HSE06, on the structure from r²SCAN+rVV10 predicts that IrSiS (P21/c, No. 14) has an electronic permittivity in HSE06 of 11.90.
HSE06, on the structure from r²SCAN+rVV10 gives TlI-type tin(II) sulfide an electronic permittivity in HSE06 of 15.38. As measured, SnS (Pnma) has an electronic permittivity of 14 (single crystal, along c, 300 K, oscillator fit to polarised far-infrared reflectivity).
HSE06, on the structure from r²SCAN gives LiAlO2 (I41/amd) an electronic permittivity in HSE06 of 2.99.
HSE06, on the structure from r²SCANh gives KHI2 (P21/m) an electronic permittivity in HSE06 of 2.97.